bare Cu(111) surface, Ge atom (bonded to 3 Cu of the surface) of reacted GeH2 (split into Ge (on Cu) and 2 × H (on Cu)), coverage 1.14 per nm² by r2SCAN ΔSCF on r2SCAN+rVV10 geometries (remark: not checked against measurements; a 3p hole stands in for the 3d one; other products may be lower) → Ge 3d5/2 BE shift from Ge with 2 bonded H neighbors in GeH$_2$ vapor (WF of the adsorbate-free surface added) -4.45 eV, Ge 3d5/2 binding-energy shift excluding final-state relaxation, with the pre-adsorption surface work function added (reference: Ge bonded to 2 H in gas-phase GeH$_2$) 0.25 eV, screening contribution to the Ge 3d5/2 binding energy shift with respect to Ge bound to 2 H in gaseous GeH$_2$, with the work function of the adsorbate-free surface added -4.70 eV
ZrB$_{12}$ (space group Fm-3m) by RPBE//rev-vdW-DF2 (remark: not checked against measurements) → harmonic formation free energy at 200 °C -0.224 eV/atom, harmonic formation free energy at 300 °C -0.226 eV/atom, harmonic formation free energy at 400 °C -0.227 eV/atom
O2 adsorbed on Ru(0001) precovered with 0.6 cymene per nm², 1.59 nm² cell, cymene: p-cymene by RPBE//rev-vdW-DF2 (remark: the same calculation in rev-vdW-DF2 missed its lab check on clean surfaces; an adsorbed state may be short-lived) → adsorption energy E$_{ads}$ (negative = bound) -1.43 eV
a-GaZnO (Ga:Zn = 2:1), 11 O atoms (those within 4 Å of the defect) at an O vacancy (charge +2; the missing O was bonded to 2 Ga and 1 Zn; nearest metals Zn at 2.6 Å, Ga at 2.9 Å, Ga at 3.0 Å, Ga at 3.1 Å and Ga at 3.2 Å) by r2SCAN (remark: not checked against measurements; a learned potential made the glass; without the cell's charged background, about 0.2 eV higher per unit of positive charge) → initial-state ⟨E$_B$(defect) − E$_B$(no defect)⟩ for the O 1s level of the same atoms 0.14 eV
amorphous SiO2 with 4.1 OH per nm², reaction O-H* + Hf(NMe2)4 → O-Hf(NMe2)3* + HNMe2 (Hf(NMe2)4 = tetrakis(dimethylamido)hafnium) at a full inhibitor layer of 1,3-dimethylimidazol-2-ylidene (bound by IMe + H* → C5H9N2*; 0.7 per nm²), 1.45 nm² cell by optB88-vdW//r2SCAN+rVV10 (remark: not checked against measurements; one patch of a glass that a learned potential made; the slab has a lower form) → ΔE$_{rxn}$ (separated reactants → adsorbed products) -2.35 eV, ΔE, separated reactants → separated products -2.10 eV
the gas-phase reaction HfCpCl3 + cyclo[OSiH2OSiH2] → Hf(OSiH2OSiH2(cyclo[CHCHCHCHCH]))Cl3, second reactant: a molecular model of a siloxane ring of two Si; surface modeled: silica by r2SCAN-D4//ωB97X-D3(BJ) (remark: not checked against measurements) → Δ$_r$H(298 K) -53.8 kJ mol⁻¹
reduced-density amorphous InGaZnO$_4$ (ρ = 5.53 g cm⁻³), O atom (bonded to 2 In and 2 Zn; 2.81 Å from the defect) at an O vacancy (charge 0; the missing O was bonded to 2 In, 1 Ga and 1 Zn; nearest metals Ga at 1.4 Å, Zn at 1.6 Å, In at 2.5 Å, In at 2.9 Å and Ga at 3.1 Å) by r2SCAN (remark: such values missed their lab check; a learned potential made the glass) → electric quadrupole coupling constant C_Q of the O-17 nucleus -2.27 MHz, electric-field-gradient (EFG) asymmetry η 0.38
IrSi (space group Pnma), (011)-oriented surface, outer planes as cut: Ir2/Ir2/Si2/Si2 at depths of 0.0/0.3/1.1/2.1 Å, axes: 5.6 × 3.3 × 6.3 Å by r2SCAN+rVV10//rev-vdW-DF2 (remark: not checked against measurements) → WF 5.15 eV [expt.: IrSi (Pnma): work function 5.08 eV (photoemission in UHV)]